Calculated properties

| Crystal | Symmetry | System | Functional | Remark | Result | lab value |
|---|---|---|---|---|---|---|
| C₈H₂₀AsLiO₄ | C2/c, #15 | 9 GPa | rVV10 | - | atomic volume 6.6 A^3/atom | - |
| CaAuAs | P-6m2 | - | PBEsol | - | density of states N(E) averaged over approximately E_F ± 0.2 eV 0.298 states/eV per atom; average band velocity magnitude at E_F 4.606 10⁵ m/s; modulus of rigidity (Hill average) 27.66 GPa; Hill Young's modulus E_H 73.10 GPa; C11 153.8 GPa; C12 97.37 GPa | - |
| TiPdPt6 | C2/m | - | PET-OMAD-S (machine-learned potential) | without LO-TO splitting | highest-frequency Γ mode without LO–TO splitting 221 cm-1 | - |
| Co₃Rh₂ | I4/mmm, #139 | - | OFR2 | - | magnetization M 1.11 μB per atom | - |
| TlGeBiI₆ | P312, #149 | - | HSE06 | - | heat of formation -0.58 eV per atom | - |
| PdCaSi₂Ge | I4mm, #107 | - | SevenNet-0 (machine-learned potential) | - | bulk modulus B_0 74 GPa | - |
| NpSO₅ | - | ultrathin sheet, +3.6% equibiaxial in-plane strain | HISS | - | maximum atom-resolved spin moment 0.793 μ_B | - |
| Hg₂Au₂Ba₃Sb₄ | P3̄m1, #164 | - | HSE06 | - | theoretical band gap E_g 0.00 eV | - |
| tungstic oxide (WO₃) | Pbcn, #60 | [001] axis strained uniaxially by +2.4% | PBEsol | - | atomic volume 13.9 A^3/atom | unstrained WO3 (P21/c): volume = 13.22 Å³/atom (diffraction) |
| Ir₂ZrSiGe | I4mm, #107 | - | LDA | - | density of states N(E) averaged over approximately E_F ± 0.4 eV 0.370 states/eV per atom | - |
| RhNiCu3Al5 | P4mm | - | HSE06 | - | heat of formation -0.54 eV per atom | - |
| tantalum(IV) telluride (TaTe₂) | P6₃/mmc, #194 | - | r²SCAN+rVV10 | - | density 8.836 g/cm³; mean nearest-neighbor separation 2.797 Å; a 3.699 Å; lattice constant c 27.67 Å; average distance from the Ta site to its 6 nearest neighbors 2.797 Å | TaTe2 (phase not stated): density = 9.4 g/cm³ (monoclinic) |